Calculated properties

r²SCAN gives Pd<sub>3</sub>Nb<sub>4</sub> (P6/mmm) a volume of 16.7 Å³/atom.
LAK predicts that TaNbCo2Si4 (P-4m2) (on the lattice of TaNbCo2Al4) has a density of states within about 0.2 eV of the Fermi level of 0.713 states/eV per atom.
r²SCAN predicts that MoReVNbB<sub>4</sub> (Amm2) has a longest distance from Re to its first shell of neighbours of 2.433 Å.
PET-OMat-S (machine-learned potential) predicts that HfTi<sub>5</sub>CrN<sub>7</sub> (R3m) has a volume of 9.8 Å³/atom.
PBEsol+DMFT predicts that Ga<sub>2</sub>FeMgCa (P4/mmm) (remark: not the ground state) has a largest lasting moment of a d shell in the paramagnet of 0.342 μB, a largest instantaneous moment of a d shell of 1.717 μB and a mass enhancement of the quasiparticles of 1.323.
PBEsol+U+SOC gives ordered Lu<sub>2</sub>Sn<sub>0.5</sub>Si<sub>0.5</sub>S (I-4m2) a computed band gap of 0.00 eV.
HISS gives ordered Nb<sub>2</sub>WSi<sub>1.5</sub>Ge<sub>0.5</sub> (Imma) a computed band gap of 0.00 eV.
r2SCAN+D4 predicts that C<sub>16</sub>H<sub>6</sub>Cl<sub>2</sub>N<sub>4</sub> (P2<sub>1</sub>/c) (external pressure of 3 GPa) has a volume of 9.7 Å³/atom. Experiment gives C16H6Cl2N4 (P21/c) at ambient pressure a volume of 11.69 Å³/atom (296 K, diffraction).
r²SCAN gives AlCu<sub>2</sub>Pt (P4/mmm) a volume of 13.0 Å³/atom.
r²SCAN gives NiIr<sub>2</sub> (P-3m1) a volume of 13.2 Å³/atom.
r²SCAN predicts that UTlF<sub>6</sub> (R-3) (remark: doubtful) has a bulk modulus of 21 GPa.
revTPSS predicts that K2NiF4-type Ca2GeO4 (I4/mmm) (-1.5% biaxial strain in the (001) plane) has a volume of 11.6 Å³/atom. Experimentally, unstrained Ca2GeO4 (Pnma) has a volume of 14.46 Å³/atom (295 K, diffraction).
TM predicts that ZrMgTe<sub>2</sub> (P6<sub>3</sub>/mmc) (remark: doubtful: the gap is so narrow that the bands may be inverted) has an electron effective mass of 0.60 m_e.
r²SCAN predicts that NiAsO<sub>2</sub> (P1) (FM state) has a magnetic moment of 0.25 μB/atom.
GGA-PBEsol gives Ni<sub>4</sub>CoFe<sub>3</sub> (C2/m) a volume of 10.7 Å³/atom.
PBEsol+SOC predicts that CaAgGa3 (I4mm) has a density of states within about 0.2 eV of the Fermi level of 0.347 states/eV per atom.